Calculated properties

Formula, Symmetry, Case, Functional, Remark, Result, lab value
purple plague (AuAl2), "Fm-3m, No. 225", -, PBEsol, without LO-TO splitting, highest phonon wavenumber at q = 0 (without LO–TO splitting) 266 cm^-1, -
B1 BeTe, -, -, PBE, -, mean atomic volume 19.2 Å^3/atom, -
WReSSe3, "P3m1, No. 156", -, LDA, -, net spin moment 0.00 μB per atom, -
CuSe (copper selenide), "P42/mmc, No. 131", -, MACE-MPA-0 (machine-learned potential), -, mean atomic volume 21.2 Å^3/atom, CuSe (P63/mmc): volume = 19.31 Å³/atom (diffraction)
zincblende ZnS, -, "[111] axis strained by +2%, remaining dimensions unchanged", WC, -, ΔE vs. the undeformed cell 3.329 meV atom⁻¹; uniaxial tensile stress (negative in compression) 2.725 GPa, -
LuYAl2O6 (lutetium yttrium aluminum oxide), "P4/mmm, No. 123", external pressure of 16 GPa, PBE, -, mean atomic volume 9.4 Å^3/atom, -
TaMoN2, P-6m2, -, PET-OMAD-S (machine-learned potential), -, "C44 160.3 GPa; Voigt-Reuss-Hill Poisson ratio ν_VRH 0.277; longitudinal acoustic velocity (polycrystalline average) 6.756 km s⁻¹; speed of sound (shear waves, polycrystal) 3.753 km s⁻¹; Debye temperature from elastic wave velocities 572.7 K", -
Li5TaO5 (lithium tantalum oxide), "C2/m, No. 12", uniaxial strain ∥ [100]: -0.75%, vdW-DF-cx, -, ΔE vs. the undeformed cell 0.268 meV atom⁻¹; uniaxial tensile stress (negative in compression) -1.137 GPa, -
Nb4WSi (niobium tungsten silicide), "P4/mcc, No. 124", cell parameters taken from Nb4FeSi, PBE, -, nearest-neighbor distance averaged over all atoms 2.567 Å; mean bond length between the W site and its 10 nearest neighbours 2.695 Å, -
cubic CsPbF3, Pm-3m, -, WC, -, lowest Γ-point phonon frequency excluding acoustic modes (imaginary reported as negative) -84.12 cm^-1, -
orthorhombic FeS2, -, -, r2SCAN, -, density 4.928 g/cm³; nearest-neighbor distance averaged over all atoms 2.213 Å; unit cell dimension a 4.428 Å; unit cell dimension b 5.401 Å; lattice constant c 3.380 Å; mean bond length between the S site and its 4 nearest neighbours 2.232 Å, "density = 4.8813 g/cm³ (marcasite, X-ray density), a = 4.447, b = 5.429, c = 3.385 Å (marcasite, single crystal, 160 K, Pnnm setting, single-crystal X-ray diffraction, on the paper's own axes)"
CdTiCl6 (cadmium titanium chloride), "R-3m, No. 166", -, PBE, -, calculated direct band gap 1.887 eV, -
In2PAs, "Pmn21, No. 31", uniaxial strain ∥ [100]: -1%, SevenNet-0+D3(BJ) (machine-learned potential), -, mean atomic volume 26.7 Å^3/atom, -
Sc5InAlN7 (scandium indium aluminum nitride), "Cm, No. 8", -, PBEsol, -, harmonic mean of the directional hole effective masses 0.574 m_e, -
HfZrGe2O8, "C222, No. 21", -, HSE06, -, calculated direct band gap 4.492 eV, -
Pb2ZrNbO6, P4/mmm, at 8 GPa, LAK, -, density of electronic states g(E) within roughly 0.2 eV on either side of the Fermi level 0.433 states/eV per atom, -
CeAlSn intermetallic, "I41md, No. 109", (001) in-plane biaxial strain of -1.6%, PBEsol, -, mean atomic volume 24.4 Å^3/atom, -
ZrTiSi2 (zirconium titanium silicide), "P21/m, No. 11", (100) in-plane biaxial strain of +0.5%, PET-OMat-S (machine-learned potential), -, mean atomic volume 16.6 Å^3/atom, -
ZnCd2S2Se, "P3m1, No. 156", -, PET-OMat-S (machine-learned potential), without LO-TO splitting, highest phonon wavenumber at q = 0 (without LO–TO splitting) 301 cm^-1, -
Cd3Cu3P4 (cadmium copper phosphide), "P-42m, No. 111", external pressure of 6 GPa, r2SCAN, doubtful, density of electronic states g(E) within roughly 0.2 eV on either side of the Fermi level 0.479 states/eV per atom, -
InGa5N6, R3, -, HSE06@PBE, -, calculated band-gap energy 2.33 eV, -
LiNbO3-type MnSnO3, -, -, PBEsol, -, maximum site-projected spin moment 4.321 Bohr magnetons, -
Ti2HgC2 (titanium mercury carbide), "P4mm, No. 99", "[110] axis strained by +1.5%, remaining dimensions unchanged", PBEsol, -, density of electronic states g(E) within roughly 0.2 eV on either side of the Fermi level 0.306 states/eV per atom, -
K3PS2Se2, Fmm2, -, HSE03, -, calculated band-gap energy 2.97 eV, -
ZrTa2, Fd-3m, -, MACE-MPA-0 (machine-learned potential), -, mean atomic volume 20.3 Å^3/atom, -
Heusler TiCo2Sn, -, external pressure of 3 GPa, PBEsol, -, mean magnitude of the group velocity on the Fermi surface 2.951 10⁵ m/s; maximum site-projected spin moment 1.014 Bohr magnetons, "TiCo2Sn (Fm-3m) at ambient pressure: ordered moment = 1.03 μB (for Co, Moment per Co)"
Ga2Al2NP3, "Fmm2, No. 42", -, HSE06+D3(BJ), doubtful: it includes the strain energy of another functional's geometry, relative energy E_rel (reference: C2 ordering) -0.141 meV atom⁻¹, -
SbSCl, "Pnma, No. 62", -, r2SCAN+D3(BJ), -, density 4.163 g/cm³; nearest-neighbor distance averaged over all atoms 2.592 Å; unit cell dimension a 7.948 Å; unit cell dimension b 3.871 Å; lattice constant c 9.815 Å; mean bond length between the Cl site and its 2 nearest neighbours 2.791 Å, -
Sn3P2 (tin phosphide), "Pn-3m, No. 224", -, LDA, -, calculated band-gap energy 0.00 eV, -
defect chalcopyrite ZnIn2Se4, -, "(001) biaxial strain, ε∥ = +2%, ε⊥ = 0", PET-OMAD-S (machine-learned potential), -, lowest Γ-point phonon frequency excluding acoustic modes (imaginary reported as negative) 65.78 cm^-1, -
Mg2CdZnO4 (magnesium cadmium zinc oxide), "Pm, No. 6", (001) in-plane biaxial strain of +1.6%, AM05, -, electron band mass 0.24 m_e, -
YTaO2S2, "R-3m, No. 166", -, PBEsol, -, density 6.777 g/cm³; nearest-neighbor distance averaged over all atoms 2.271 Å; unit cell dimension a 4.426 Å; lattice constant c 15.86 Å; mean bond length between the Y site and its 8 nearest neighbours 2.666 Å, -